a (010)-oriented Al2In2N3P surface (Cm) (7.0 Å film) was studied in HSE06 hybrid DFT, where its calculated smallest direct gap equals 2.070 eV.
The (100) surface of HfO2 (Pca21) (10.5 Å film) was studied in PBE0@PBE, where its calculated smallest direct gap equals 6.669 eV. As measured, bulk HfO2 (monoclinic, P21/c) has a smallest direct gap of 5.61 eV (powder, 300 K, diffuse reflectance).
Within HSE06@PBE, baddeleyite (zirconium(IV) oxide) is found to have a calculated smallest direct gap of 5.622 eV. Measurements on ZrO2 (P21/c) find a smallest direct gap of 5.3 eV (monoclinic, electron energy loss spectroscopy).
The (11-20) surface of HgZnTe2 (R3m) (8.9 Å film) was studied in DFT (PBEsol), where its calculated smallest direct gap equals 1.088 eV.
Within rSCAN, the (110) surface of LiF (Fm-3m) (4.3 Å film) is found to have a calculated smallest direct gap of 6.470 eV. As measured, bulk LiF (Fm-3m) has a band gap of 14.2 eV.
a (11-20)-oriented ordered Ga0.6Al0.4P0.4As0.6 surface (R3m) (8.0 Å film) was studied in DFT (PBE), where its calculated smallest direct gap equals 1.520 eV.
Within DFT-LDA, an atomically thin sheet of stannic fluoride (SnF4) (I4/mmm) (3 layers) is found to have a calculated smallest direct gap of 3.498 eV.
Within HSE06@PBE, a (110)-oriented zinc-blende Si0.5Ge0.5 surface (11.8 Å film, hydrogen-capped) is found to have a calculated smallest direct gap of 1.564 eV.
The (010) surface of SnGeO4 (Pmn21) (9.3 Å film) was studied in HSE06@PBE, where its calculated smallest direct gap equals 3.003 eV.
a (10-10)-oriented ThNa2F6 surface (P-62m) (10.4 Å film) was studied in DFT (PBEsol), where its calculated smallest direct gap equals 6.631 eV.
Within DFT (PBE), a (100)-oriented In3P2As surface (I-4m2) (6.4 Å film) is found to have a calculated smallest direct gap of 1.006 eV.
Within HSE06@PBE, Pt2SnS6 (P-31m) is found to have a calculated smallest direct gap of 2.036 eV.
a (001)-oriented rock-salt silver monochloride surface (5.4 Å film) was studied in HSE03, where its calculated smallest direct gap equals 3.530 eV. In experiments on bulk AgCl (Fm-3m), the smallest direct gap is 5.15 eV.
A thin (100)-oriented layer of sodium sulfhydrate (NaHS) (about 11 Å thick (on the ordered crystal's own axes), with Ag for the outermost Na) was studied in DFT (PBEsol), where its calculated smallest direct gap equals 1.680 eV.
Within DFT (PBE), a thin (110)-oriented layer of caesium chloride (CsCl) (about 14 Å thick, with F for the outermost Cl) is found to have a calculated smallest direct gap of 3.535 eV.
a (110)-oriented ordered Cd0.5Hg0.5Te surface (Pmc21) (4.0 Å film) was studied in HSE06 hybrid DFT, where its calculated smallest direct gap equals 1.978 eV.